| Crystal | Space group | System | Method | Volume [Å³/atom] | measured |
|---|---|---|---|---|---|
| MgLu3O | Pm-3m | - | HSE06 hybrid DFT | 21 | - |
| AlSiP | P3m1 | biaxial ε_∥ = -4.5%, (0001) plane | PET-MAD-S 1.6+D3(BJ) (machine-learned potential) | 19 | - |
| Cu3AsSe4 | P-43m | - | vdW-DF3-opt2 | 22 | - |
| CaLaIrRuSn2 | Pmm2 | - | HSE06 hybrid DFT | 24 | - |
| La2RhCuC | P4/mmm | - | DFT (PBEsol) | 21 | - |
| LuScZnIn | I4/mmm | - | DFT (PBEsol) | 21 | - |
| Y2AlInO6 | Cm | biaxial ε_∥ = -2%, (100) plane | r²SCAN+rVV10 | 12 | - |
| CsSrCl3 | P4/mbm | - | HSE06 hybrid DFT | 36 | - |
| Sc2Zr2O7 | Fd-3m | - | HSE06 hybrid DFT | 12 | - |
| YBrCl2 | P1 | - | rVV10 | 32 | - |
| TiSe2 | P63mc | - | HSE06+D3(BJ) | 21 | TiSe2 (P-3m1): volume = 21.80 Å³/atom (diffraction) |
| CaSrSb | I4/mmm | - | DFT (PBEsol) | 33 | - |
| Rb2NaTcO4 | I-4 | - | r2SCAN meta-GGA | 18 | - |
| Pb2SnSe2Te | P-3m1 | - | HISS | 30 | - |
| LiSc2TaO6 | R3 | biaxial ε_∥ = +2.25%, (0001) plane | optPBE-vdW | 12 | - |
| Ba2SrCaO4 | P2/m | - | MS1 | 19 | - |